DFT results

HSE06@PBE run on ordered Ga₀.₅Al₀.₅Sb (R3m, no. 160) finished: calculated lowest direct band-gap energy E_dir = 0.929 eV
PBE0@PBE run on Bi₂Te₂Se (R3̄m, no. 166), sheet, 3 layers thick finished: calculated lowest direct band-gap energy E_dir = 1.013 eV [lab value: bulk Bi2Te2Se (kawazulite, rhombohedral tetradymite-type, R-3m): band gap = 0.3 eV (single crystal, 295 K, infrared reflectance with Kramers-Kronig analysis)]